Simulation summary

cubic Laves phase LaNi2; rVV10; formation energy: -0.32 eV/atom; vs lab value: LaNi2 (phase not stated): formation enthalpy -59.9 kJ/mol
RaB2H6 in R3m, rhombohedral; N12 (remark: doubtful: it includes the strain energy of another functional's geometry); formation energy: -0.29 eV/atom
Ga2Si2O7 in Fd-3m, cubic; DFT-PBEsol; formation energy: -2.26 eV/atom
AcScTeO6 in P312, trigonal; revTPSS; formation energy: -2.54 eV/atom
Ba6MoWO12 in R-3, rhombohedral; DFT-r2SCAN; formation energy: -2.81 eV/atom
ordered CoSn1.5Si0.5 in Pn-3m, cubic; DFT (LDA); formation energy: -0.15 eV/atom
Bi2Te3 in Pnma, orthorhombic; vdW-DF2; formation energy: -0.17 eV/atom; vs lab value: Bi2Te3 (R-3m): formation enthalpy -79.21 kJ/mol (powder, 298 K, EMF of concentration cells)
ZrRuNiZn in Pmmm; DFT-r2SCAN; formation energy: -0.42 eV/atom
Sr2LuAsO6 in C2/m, monoclinic; SevenNet-0 (machine-learned potential); formation energy: -2.67 eV/atom
NaIn3P2Te2 in P-4m2, tetragonal; DFT-PBEsol; formation energy: -0.34 eV/atom
Ge5S3Se2 in R-3m; WC; formation energy: -0.37 eV/atom
Sr2CaNi3Si6 in C2/m, monoclinic; rVV10 (remark: doubtful: it includes the strain energy of another functional's geometry); formation energy: -0.48 eV/atom
BaSrTiNbO6 in F-43m; DFT (LDA) (remark: doubtful: it includes the strain energy of another functional's geometry); formation energy: -3.40 eV/atom
ZrTa2Nb2 in C2/m; PET-OMAD-S (machine-learned potential); formation energy: 0.05 eV/atom
Zr3S3SeTe2 in Cm; r2SCAN+D3(BJ); formation energy: -1.39 eV/atom
YZrAu2Ge2 in P3m1, trigonal; AM05; formation energy: -0.71 eV/atom